Task: estimate the PET-OMat-S (machine-learned potential) result for neutral Cd on the Sn site in Pb3CdSn2S6 [P-1] (36-atom supercell, referenced to the pure elements).
Answer: formation enthalpy -0.01 eV

Q: What does HSE06+D3(BJ) give for Al on the In site (site 1 of 4) in ordered InSe0.5S0.5 [P63mc] (1 in every 24 substituted)?
A: The substitutional energy is -0.46 eV.

Q: What does r2SCAN give for diindium trioxide (In2O3) [C2/m]?
A: The volume is 13.3 A^3/atom.
Experimentally, In2O3 (R-3c) has a volume of 12.61 Å³/atom (diffraction).

Q: What does HSE06 give for the (010) surface of In2PAs [Pmc21] (21.9 Å film)?
A: The computed band gap is 1.18 eV.

Task: estimate the HSE06+D3(BJ) result for Ti substituting for Bi (6-fold site) in Bi2Se2ClI [P3m1] (1 in 8) (remark: doubtful).
Answer: computed maximum gap around the Fermi energy 1.561 eV

Task: estimate the r2SCAN result for the (101) surface of anatase (titanium(IV) oxide) (14.0 Å thin film).
Answer: VBM depth below vacuum 7.74 eV
When the (101) surface of TiO2 (I41/amd) is measured, the ionisation energy is 8.07 eV ((101) face, photoelectron spectroscopy).

Q: What does HSE06 give for ZnAl3 [C2/m]?
A: The density of states within about 0.4 eV of the Fermi energy is 0.333 states/eV per atom.

Q: What does PBEsol give for Sn on the Ge site in Sr2AlGeAs [P-1] (1 in every 6 substituted)?
A: The substitutional energy is -0.14 eV.

Task: estimate the r2SCAN result for Cd on the Al site in A15 triniobium aluminide [Pm-3n] (doped with 12.5% cadmium).
Answer: lattice constant a 5.197 Å, mean dopant-site bond length (CN = 12) 2.970 Å and relative change in volume per atom 0.711 %

Q: What does PET-MAD-S 1.6 (machine-learned potential) give for C on the N site (site 3 of 5) in InGa5N5Sb [P3m1] (1 in every 15 substituted)?
A: The substitutional energy is 2.52 eV.

Q: What does PBEsol+D3(BJ) give for BaSrSeTe (11-20) [R3m] (11.6 Å thin film)?
A: The E_vac − E_CBM is 2.55 eV.

Q: What does rMS-RPBEl give for Si on the Al site in Nb4AlC2P [P-6m2] (1 in every 4 substituted) (remark: doubtful: it includes the strain energy of another functional's geometry)?
A: The substitutional energy is 0.14 eV.

Q: What does TASK give for Li2AgVS3Se [Cm] (remark: doubtful)?
A: The directionally averaged hole effective mass (harmonic mean) is 1.487 m0.

Q: What does HSE06 give for W3Mo2Ni (010) [Amm2] (9.7 Å thin film)?
A: The work function φ is 4.13 eV.

Task: estimate the LDA result for a neutral S self-interstitial in In6Se3S2 [C2/m] (33-atom supercell).
Answer: density of states within about 0.4 eV of the Fermi energy 0.271 states/eV per atom

Q: What does r2SCAN+rVV10 give for the neutral Sn vacancy in distrontium stannate (Sr2SnO4) [Pbam] (28-atom supercell, referenced to the pure elements) (remark: doubtful: it includes the strain energy of another functional's geometry)?
A: The formation enthalpy is 11.02 eV.